First-principles data

| Formula | Space group | System | Functional | Calculated band-gap energy [eV] | experiment |
|---|---|---|---|---|---|
| monoclinic Cu₂HgSnSeS₃ | Cm | - | GW (G0W0 from HSE06) | 0.8 | - |
| Cu3SbSe4 | I-42m | on the HSE06 structure | G0W0 from HSE06 | 0.4 | band gap 0.31 eV |
| Ca3Ga3Ge3O14 | P321 | - | HSE06 | 0.2 | - |
| monoclinic Na₃Cr₂ZrTe₆ | C2/m | - | HSE06 | 0.3 | - |
| CdZnO2 | Pna21 | - | GW (G0W0 from r2SCAN) | 1.8 | - |
| rhombohedral Ba₂CuO₂Br | R-3m | - | GW (G0W0 from r2SCAN) | 4.3 | - |
| trigonal ordered CuGa₀.₅Al₀.₅O₂ | P-3m1 | - | GW (G0W0 from r2SCAN) | 2.9 | CuGa0.5Al0.5O2 (alloy, R-3m): band gap 2.84 eV (optical absorption) |
| tetragonal CuHg₂AlSe₄ | I-4 | - | GW (G0W0 from HSE06) | 1.1 | - |
| 1T-TiTe₂ | - | - | r2SCAN0 | 0.0 | band gap 0 eV (metallic, no gap) |
| cubic Ca₂AuSb | Fm-3m | - | GW (G0W0 from r2SCAN) | 0.6 | - |
| Zr5TiNi6 | C2/m | - | r2SCAN | 0.0 | - |
| monoclinic Cu₂ZnIn₂S₅ | Cm | - | GW (G0W0 from r2SCAN) | 1.1 | - |
| layered perovskite La₂Ti₂O₇ | P2₁ | at the r2SCAN geometry | G0W0 from r2SCAN | 4.6 | optical gap 4.0 eV |
| rock-salt AgBr | Fm-3m | on the r2SCAN structure | G0W0 from r2SCAN | 2.6 | band gap 2.68 eV (NaCl structure, indirect, at low temperature) |
| hexagonal Ca₅(AsO₄)₃(O₂) | P6₃/m | - | HSE06 | 2.3 | - |
| AcMnPtO6 | P312 | - | HSE06 | 0.5 | - |
| delafossite CuTaN₂ | R-3m | - | GW (G0W0 from r2SCAN) | 1.2 | optical gap 1.5 eV (powder, diffuse reflectance) |
| sodium electro-sodalite (Na₄Al₃Si₃O₁₂) | - | - | HSE06 | 0.9 | - |
| tetragonal CuGaCl₄ | P-42c | - | GW (G0W0 from r2SCAN) | 4.5 | - |
| monoclinic Ba₆IrSe₂I₃ | C2/m | - | r2SCAN+rVV10 | 0.1 | - |
| monoclinic CeGeOS₂ | P2₁/m | - | r2SCAN | 0.0 | - |
| tetragonal AgCuCdSiS₄ | I-4 | - | GW (G0W0 from r2SCAN) | 2.2 | - |
| monoclinic NbI₃ | C2/c | - | HSE06 | 1.1 | - |
| monoclinic Rb₂Sc₂UTe₆ | C2/m | - | HSE06 | 1.8 | - |
| Ba2ZnV2O8 | P21/c | on the r2SCAN structure | G0W0 from PBE | 5.6 | - |
| orthorhombic Ag₂GeTe₂S | Cmc2₁ | - | GW (G0W0 from HSE06) | 1.0 | - |
| Na2Mn2RhO6 | C2/m | - | HSE06 | 1.0 | - |
| Cs2NaCdF6 | Fm-3m | - | HSE06 | 0.5 | - |
| BaCuSeF | P4/nmm | on the r2SCAN structure | G0W0 from PBE | 2.8 | band gap 3.0 eV (298 K, bulk sample, undoped) |
| monoclinic Li₂NiRhO₄ | P2/m | - | HSE06 | 0.3 | - |
| tetragonal U₂N₂Te | I4/mmm | - | r2SCAN | 0.0 | - |
| α-V₂O₅ | - | using the r2SCAN-rVV10 relaxed structure | G0W0 from PBE | 3.2 | optical gap 2.2 eV (orthorhombic, single crystal, optical absorption edge) |